Computed values

According to DFT (r2SCAN), Cd2ZnSe3 (Imm2) has a calculated band gap of 1.23 eV. In experiments on Cd2ZnSe3 (alloy, P63mc), the band gap is 1.99 eV (295 K, photoluminescence). According to hybrid DFT (HSE06), Ga2BAs3 (P3m1) has a calculated band gap of 0.60 eV. According to HSEsol, PbSnBi2 (R3m) has a calculated band gap of 0.00 eV. According to DFT (r2SCAN), InGa3O6 (Cm) (-3% biaxial strain in the (010) plane, other dimensions held) has a calculated band gap of 2.65 eV. As measured, (In0.25Ga0.75)2O3 (alloy) has a band gap of 4.55 eV (film). According to hybrid DFT (HSE06), ScAlN$_{2}$ (R$\bar{3}$m) has a calculated band gap of 1.92 eV. According to HSE06@PBE, Cs$_{2}$PdF$_{6}$ (Fm$\bar{3}$m) (+1% uniaxial strain along [111]) has a calculated band gap of 4.50 eV. According to DFT-PBE, MgCr$_{2}$O$_{4}$ (Fd$\bar{3}$m) (at 5 GPa) has a calculated band gap of 0.95 eV. As measured, MgCr2O4 (Fd-3m) has an optical gap of 1.95 eV (nanostructure, diffuse reflectance). According to DFT-PBE, TaTi$_{3}$Si$_{4}$ (Pmmm) (+4.5% biaxial strain in the (001) plane) has a calculated band gap of 0.00 eV. At the GLLB-SC level, AlN (F$\bar{4}$3m) (-2% biaxial strain in the (111) plane) shows a calculated band gap of 5.85 eV. As measured, unstrained AlN (zincblende, F-43m) has a band gap of 5.4 eV (298 K). At the DFT-PBE level, Ta$_{2}$C (P$\bar{3}$1m) (on the lattice of W2C) shows a calculated band gap of 0.00 eV. When unstrained Ta2C (hexagonal) is measured, the band gap is 0 eV (metallic, no gap). At the HSE06@PBE level, scheelite SrWO$_{4}$ (-4.5% biaxial strain in the (001) plane, other dimensions held) shows a calculated band gap of 6.31 eV. At the DFT (r2SCAN) level, TaAl$_{5}$ (R$\bar{3}$c) shows a calculated band gap of 0.00 eV. At the AM05 level, Rb$_{2}$MnSe$_{2}$ (Ibam) (-1.2% biaxial strain in the (100) plane) shows a calculated band gap of 1.12 eV. According to PBE0@PBE, CdSnS$_{2}$ (R3m) has a calculated band gap of 0.94 eV. According to optB88-vdW, IrNi3Si4 (R3) has a calculated band gap of 0.00 eV. According to DFT-PBE, a two-dimensional crystal of Al$_{2}$SeS (-2% biaxial strain in its plane) has a calculated band gap of 2.10 eV. At the GW (G0W0@LDA) level, WMoS$_{3}$Se (P3m1) (+1.6% biaxial strain in the (0001) plane, other dimensions held) (remark: doubtful) shows a calculated band gap of 0.93 eV. According to HSE06@PBE, KSrCO$_{3}$F (P$\bar{6}$m2) (+1.5% uniaxial strain along [0001]) has a calculated band gap of 5.94 eV. In experiments on unstrained KSrCO3F (P-6m2), the optical gap is 6.36 eV (single crystal, UV transmission cut-off wavelength). According to PBE+SOC, Sb (P63/mmc) has a calculated band gap of 0.00 eV. In the lab, Sb (amorphous) shows a band gap of 0.1 eV. At the DFT-PBE level, WTeMoO9 (P3m1) shows a calculated band gap of 1.34 eV. At the HSE06@PBE level, ZrSiC$_{2}$ (P3m1) (P3m1 order with 25% unlike pairs) shows a calculated band gap of 0.96 eV. According to PBE0@PBE, SnWO5 (Pmn21) (-3% biaxial strain in the (010) plane) has a calculated band gap of 3.48 eV. According to HSE03, SiGe (R$\bar{3}$m) (+2% uniaxial strain along [11-20]) has a calculated band gap of 0.73 eV. When Si0.5Ge0.5 (alloy, amorphous) is measured, the optical gap is 1.43 eV (film, hydrogenated a-Si,Ge:H, about 50 at.% Ge, magnetron sputtered, Tauc plot). At the HSE06@PBE level, HfZrGe$_{2}$O$_{8}$ (I$\bar{4}$) (-4.5% biaxial strain in the (001) plane) shows a calculated band gap of 6.40 eV.